Computed values

crystal & space group & system & functional & result & experimental value \\
\hline
KYF4 & R-3m & - & PET-MAD-S 1.6 (machine-learned potential) & shear modulus (Hill average) 30.08 GPa; Young's modulus (Hill average) 76.67 GPa; elastic constant C11 112.1 GPa; elastic constant C12 51.45 GPa; elastic constant C13 29.65 GPa; elastic constant C33 79.15 GPa & - \\
K₆ZnTe₄ & P6₃mc & - & PET-MAD-S 1.6 (machine-learned potential) & shear modulus (Hill average) 7.84 GPa; Young's modulus (Hill average) 20.27 GPa; elastic constant C11 31.16 GPa; elastic constant C12 11.93 GPa; elastic constant C13 13.12 GPa; elastic constant C33 16.07 GPa & - \\
Fe₇Co₅Ni₂ & Cmmm & - & MEAM (force field) & shear modulus (Hill average) 49.40 GPa; Young's modulus (Hill average) 137.1 GPa & - \\
Y2BiSbO7 & Imma & - & MACE-MPA-0 (machine-learned potential) & shear modulus (Hill average) 74.77 GPa; Young's modulus (Hill average) 190.7 GPa; Poisson's ratio (Hill average) 0.275; longitudinal speed of sound in a polycrystal 6.047 km/s; transverse speed of sound in a polycrystal 3.367 km/s; elastic Debye temperature 460.9 K & - \\
LaBiRu2O6 & R3 & - & MACE-MPA-0 (machine-learned potential) & shear modulus (Hill average) 38.45 GPa; Young's modulus (Hill average) 105.4 GPa; elastic constant C11 243.6 GPa; elastic constant C12 165.2 GPa; elastic constant C13 109.8 GPa; elastic constant C33 117.9 GPa & - \\
gamma-nickel & - & - & EAM (force field) & shear modulus (Hill average) 86.38 GPa; Young's modulus (Hill average) 223.6 GPa; elastic constant C11 247.0 GPa; elastic constant C12 148.4 GPa; elastic constant C44 125.7 GPa; Poisson's ratio (Hill average) 0.294 & shear modulus = 76 GPa (electroformed), Young's modulus = 200 GPa (fcc, 298 K), C11 = 247 GPa (fcc, 300 K), C12 = 147.3 GPa (cubic, single crystal, 298 K), C44 = 124.7 GPa (cubic, single crystal, 298 K), Poisson's ratio = 0.312 (fcc) \\
InScO₃ & R32 & - & SevenNet-0 (machine-learned potential) & shear modulus (Hill average) 59.67 GPa; Young's modulus (Hill average) 159.1 GPa; elastic constant C11 256.9 GPa; elastic constant C12 140.6 GPa; elastic constant C13 111.0 GPa; elastic constant C33 209.9 GPa & - \\
TaV₃O₈ & Cmmm & - & PET-OMat-S (machine-learned potential) & shear modulus (Hill average) 103.2 GPa; Young's modulus (Hill average) 267.8 GPa & - \\
VPtSi & F-43m & at the lattice parameters of VRuSi & PET-OMat-S (machine-learned potential) & shear modulus (Hill average) 33.65 GPa; Young's modulus (Hill average) 95.58 GPa; elastic constant C11 219.2 GPa; elastic constant C12 190.1 GPa; elastic constant C44 58.30 GPa; Poisson's ratio (Hill average) 0.420 & - \\
Fe₈PtNi₃ & P-3m1 & - & EAM (force field) & shear modulus (Hill average) 39.28 GPa; Young's modulus (Hill average) 107.8 GPa; elastic constant C11 237.9 GPa; elastic constant C12 108.9 GPa; elastic constant C13 75.82 GPa; elastic constant C33 265.9 GPa & - \\
InN & F-43m & - & PBEsol & shear modulus (Hill average) 52.73 GPa; Young's modulus (Hill average) 140.0 GPa; elastic constant C11 172.9 GPa; elastic constant C12 116.8 GPa; elastic constant C44 80.31 GPa; Poisson's ratio (Hill average) 0.328 & - \\
In₂Ga₂Se₃Te & P3m1 & - & PET-MAD-S 1.6+D3(BJ) (machine-learned potential) & shear modulus (Hill average) 16.55 GPa; Young's modulus (Hill average) 41.79 GPa; elastic constant C11 74.10 GPa; elastic constant C12 21.91 GPa; elastic constant C13 10.95 GPa; elastic constant C33 41.59 GPa & - \\
cadmoselite (cadmium(II) selenide) & - & - & BLYP & shear modulus (Hill average) 14.49 GPa; Young's modulus (Hill average) 38.73 GPa; elastic constant C11 60.27 GPa; elastic constant C12 31.92 GPa; elastic constant C13 25.25 GPa & shear modulus = 15.3 GPa, Young's modulus = 50 GPa, C11 = 74.6 GPa (hexagonal, 298 K, ultrasound), C12 = 45.2 GPa, C13 = 39.3 GPa (hexagonal, point group 6mm, single crystal) \\
InAl₂P₃ & Cmc2₁ & - & PBE & shear modulus (Hill average) 40.42 GPa; Young's modulus (Hill average) 102.7 GPa; Poisson's ratio (Hill average) 0.271; Vickers hardness (empirical estimate) 6.103 GPa; longitudinal speed of sound in a polycrystal 6.321 km/s & - \\
Hg₅S₄Te & I-4m2 & - & PET-OMat-S (machine-learned potential) & shear modulus (Hill average) 13.45 GPa; Young's modulus (Hill average) 36.70 GPa; elastic constant C11 70.83 GPa; elastic constant C12 24.31 GPa; elastic constant C13 39.95 GPa; elastic constant C33 54.92 GPa & - \\
diamond cubic elemental silicon & - & - & rev-vdW-DF2 & shear modulus (Hill average) 65.13 GPa; Young's modulus (Hill average) 157.0 GPa; elastic constant C11 155.5 GPa; elastic constant C12 55.58 GPa; elastic constant C44 77.78 GPa & shear modulus = 65 GPa, Young's modulus = 165 GPa (single crystal, whisker), C11 = 166 GPa (cubic, single crystal, 298 K), C12 = 64 GPa (cubic, single crystal, 298 K, adiabatic), C44 = 80.36 GPa \\
Sn2GeSiO8 & Pmmm & - & rigid-ion Morse (force field) & shear modulus (Hill average) 122.2 GPa; Young's modulus (Hill average) 316.0 GPa; Poisson's ratio (Hill average) 0.292; longitudinal speed of sound in a polycrystal 8.183 km/s; transverse speed of sound in a polycrystal 4.431 km/s; elastic Debye temperature 675.3 K & - \\
Hg₅SeTe₄ & R3m & - & Stillinger-Weber (force field) & shear modulus (Hill average) 15.06 GPa; Young's modulus (Hill average) 40.55 GPa; elastic constant C11 66.15 GPa; elastic constant C12 34.22 GPa; elastic constant C13 31.62 GPa; elastic constant C33 68.29 GPa & - \\
Mg2AsBr & R3m & - & LDA & shear modulus (Hill average) 9.29 GPa; Young's modulus (Hill average) 25.27 GPa; elastic constant C11 61.67 GPa; elastic constant C12 38.47 GPa; elastic constant C13 15.79 GPa; elastic constant C33 33.51 GPa & - \\
Fe₂MnPt₃Ni₂ & Pmmm & - & MACE-MPA-0 (machine-learned potential) & shear modulus (Hill average) 89.32 GPa; Young's modulus (Hill average) 230.6 GPa; Poisson's ratio (Hill average) 0.291; longitudinal speed of sound in a polycrystal 4.760 km/s; transverse speed of sound in a polycrystal 2.585 km/s; elastic Debye temperature 360.6 K & - \\
WZ indium monophosphide & - & - & PBEsol & shear modulus (Hill average) 31.94 GPa; Young's modulus (Hill average) 82.62 GPa; elastic constant C11 112.9 GPa; elastic constant C12 48.90 GPa; elastic constant C13 36.57 GPa & InP (F-43m): shear modulus = 34.3 GPa (isotropic average of measured elastic constants), Young's modulus = 89 GPa \\
B1 yttrium(III) nitride & - & - & SevenNet-l3i5 (machine-learned potential) & shear modulus (Hill average) 106.0 GPa; Young's modulus (Hill average) 258.9 GPa; elastic constant C11 285.4 GPa; elastic constant C12 90.14 GPa; elastic constant C44 111.9 GPa & - \\
TaNb3O8 & Pmmm & - & MACE-MPA-0 (machine-learned potential) & shear modulus (Hill average) 71.90 GPa; Young's modulus (Hill average) 195.2 GPa; Poisson's ratio (Hill average) 0.358; longitudinal speed of sound in a polycrystal 6.974 km/s; transverse speed of sound in a polycrystal 3.283 km/s; elastic Debye temperature 478.0 K & - \\
Sn2SSe & P4/mmm & - & PW91 & shear modulus (Hill average) 31.43 GPa; Young's modulus (Hill average) 78.54 GPa; elastic constant C11 90.12 GPa; elastic constant C12 50.44 GPa; elastic constant C13 15.07 GPa; elastic constant C33 129.2 GPa & - \\